Simulation summary

When L12 TiCo3 (space group Pm-3m) is calculated with LDA (remark: doubtful), the volume per atom is 10.6 A^3/atom. When it is measured, the volume is 11.80 Å³/atom (diffraction).
When ZnSnTe2 (space group R-3m, No. 166) (superlattice period 1 + 1) is calculated with PET-OMat-S (machine-learned potential), the volume per atom is 28.0 A^3/atom.
We ran PET-OMAD-S (machine-learned potential) on CdHgMg4S2Te3Se (space group Cm, No. 8) (superlattice period 2 + 2) and found that its volume per atom is 28.8 A^3/atom.
When CoPdNi6Ge4 (space group P4mm, No. 99) (superlattice period 2 + 2) is calculated with PET-OMat-S (machine-learned potential), the volume per atom is 12.8 A^3/atom.
When lutetium monoselenide (space group P63/mmc, No. 194) is calculated with PET-MAD-S 1.6 (machine-learned potential), the volume per atom is 22.4 A^3/atom. Experimentally, LuSe (Fm-3m) has a volume of 21.67 Å³/atom (diffraction).
When CaRu2SiGe (space group I4mm, No. 107) is calculated with r2SCAN, the volume per atom is 17.5 A^3/atom.
When ZrPdPtGe2 (space group I-4m2, No. 119) is calculated with r2SCAN, the volume per atom is 17.1 A^3/atom.
When FeRuSi4 (space group P4/mmm) (1 + 1 superlattice) is calculated with r2SCAN, the volume per atom is 13.3 A^3/atom.
When TaNbS4 (space group P-3m1) (2 + 2 superlattice) is calculated with r²SCAN+D3(BJ), the volume per atom is 19.2 A^3/atom.
When VCrB2 (space group C2/m) (4 + 4 superlattice) is calculated with r2SCAN, the volume per atom is 8.6 A^3/atom.
When ordered K0.5Na0.5CuTe (space group P-3m1, No. 164) is calculated with PBEsol, the volume per atom is 25.6 A^3/atom.
We ran r2SCAN on LaScAl2O6 (space group P4/mmm, No. 123) (superlattice period 2 + 2) and found that its volume per atom is 10.1 A^3/atom.
When Hf3Zr3Ru4Ir2 (space group Pmma) (2 + 2 superlattice) is calculated with SevenNet-0 (machine-learned potential), the volume per atom is 17.6 A^3/atom.
When Zr2Mn2Co2SnPb (space group P-4m2, No. 115) (superlattice period 1 + 1) is calculated with PET-OMat-S (machine-learned potential) (remark: not the ground state), the volume per atom is 15.8 A^3/atom.
We ran WC on ruthenium dinitride (space group Pnnm, No. 58) and found that its volume per atom is 8.9 A^3/atom.
We ran LDA on Co3Ni3Pt2 (space group Pmmn) (2 + 2 superlattice) and found that its volume per atom is 11.3 A^3/atom.